{"formula": "hexagonal-diamond Ge", "sg": "P63/mmc", "case": "(0001) surface, 13.2 Å film, hydrogen-capped", "xc": "rSCAN", "ionization potential (IP) [eV]": 4.38}
{"formula": "GeSiO4", "sg": "P21212", "case": "(010) surface, 7.0 Å film", "xc": "PBE", "ionization potential (IP) [eV]": 7.21}
{"formula": "α-germanium selenide", "sg": "Pnma", "case": "2D slab, 1L", "xc": "HSE06@PBE", "ionization potential (IP) [eV]": 4.73, "expt.": "GeSe (orthorhombic (GeS-type, Pnma)): ionisation energy = 5.47 eV (photoemission)"}
{"formula": "AlAsGaN (11-20)", "sg": "P3m1", "case": "film thickness 5.3 Å", "xc": "PBE", "ionization potential (IP) [eV]": 4.99}
{"formula": "ZnO", "sg": "F-43m", "case": "(110) surface, 9.7 Å film", "xc": "PBE0@PBE", "ionization potential (IP) [eV]": 7.82, "expt.": "ZnO (P63mc): ionisation energy = 7.82 eV (photoemission threshold)"}
{"formula": "Zn2STe", "sg": "P3m1", "case": "(11-20) surface, 8.1 Å film", "xc": "HSE06@PBE", "ionization potential (IP) [eV]": 5.98}
{"formula": "B6C3S2Se", "case": "2D slab", "xc": "LDA", "remark": "doubtful", "ionization potential (IP) [eV]": 5.05}
{"formula": "orthorhombic zinc germanium nitride (010)", "case": "film thickness 13.0 Å", "xc": "HSE06@PBE", "ionization potential (IP) [eV]": 6.96}
{"formula": "Al2InSSe2", "case": "2D slab", "xc": "HSE06@PBE", "remark": "doubtful", "ionization potential (IP) [eV]": 6.21}
{"formula": "Bi3I3Pt4Tl2", "sg": "Cm", "case": "2D slab, 2L", "xc": "r2SCAN+D3(BJ)", "remark": "doubtful", "ionization potential (IP) [eV]": 4.68}
{"formula": "SSe3W2", "sg": "C2/m", "case": "2D slab, 2L", "xc": "r2SCAN+D3(BJ)", "ionization potential (IP) [eV]": 4.97}
{"formula": "ilmenite-type zinc metastannate (0001)", "sg": "R-3", "case": "film thickness 19.1 Å", "xc": "PBE", "ionization potential (IP) [eV]": 6.88}
{"formula": "Hf2SSe3", "sg": "P-3m1", "case": "2D slab, 2L", "xc": "HSE06@PBE", "ionization potential (IP) [eV]": 6.14}
{"formula": "Cs2I6Pd (100)", "sg": "I4/mmm", "case": "film thickness 8.9 Å", "xc": "r2SCAN", "ionization potential (IP) [eV]": 6.12}
{"formula": "CuPt-type As2GaIn (11-20)", "case": "film thickness 4.2 Å", "xc": "r2SCAN", "ionization potential (IP) [eV]": 5.43}
{"formula": "Cd2SSe (11-20)", "sg": "P3m1", "case": "film thickness 8.4 Å", "xc": "PBEsol+D3", "ionization potential (IP) [eV]": 5.90}
{"formula": "As2Ga3Sb (100)", "sg": "C2", "case": "film thickness 12.4 Å", "xc": "PW91", "ionization potential (IP) [eV]": 4.66}
{"formula": "HfO2", "sg": "P42/nmc", "case": "(100) surface, 3.6 Å film", "xc": "LDA", "ionization potential (IP) [eV]": 6.38}
{"formula": "MoSeTe", "sg": "P3m1", "case": "2D slab, 1L", "xc": "rev-vdW-DF2", "remark": "doubtful", "ionization potential (IP) [eV]": 5.72}
{"formula": "BeO2Zn (110)", "sg": "I-42d", "case": "film thickness 9.0 Å", "xc": "HSE06@PBE", "ionization potential (IP) [eV]": 7.82}
{"formula": "rubidium aluminate (100)", "sg": "Pna2_1", "case": "film thickness 8.5 Å", "xc": "LDA", "ionization potential (IP) [eV]": 3.49}
{"formula": "HgTe6Zn5 (010)", "sg": "Cm", "case": "film thickness 13.0 Å", "xc": "HSE06@PBE", "ionization potential (IP) [eV]": 5.53}
{"formula": "Au2S4W", "sg": "P-42m", "case": "2D slab, 2L", "xc": "HSE06@PBE", "ionization potential (IP) [eV]": 5.48}
{"formula": "CdZnS2", "sg": "P3m1", "case": "(11-20) surface, 5.9 Å film", "xc": "rev-vdW-DF2", "ionization potential (IP) [eV]": 6.25}